Compound; Symmetry; Functional; Atomic volume [Å³/atom]; lab value
Ir4Rh4Ni; I4/mmm; r2SCAN+rVV10; 13.5; -
Cd5Hg7S12; Pm; MACE-MPA-0+D3(BJ) (machine-learned potential); 25.8; -
MgOsO4; Cmmm; PBEsol; 10.8; -
TiRh3In2; P4/mmm; HSE12s; 15.7; -
Ti6N; P-31m; r2SCAN; 15.4; -
La2Pt2PAsO2; P4mm; r2SCAN; 18.4; -
Pt5Zn2Al; Pbam; PBEsol; 14.3; -
Cs2MgCl4; I4/mmm; LDA; 28.8; Cs2MgCl4 (Pnma): volume = 34.72 Å³/atom (diffraction)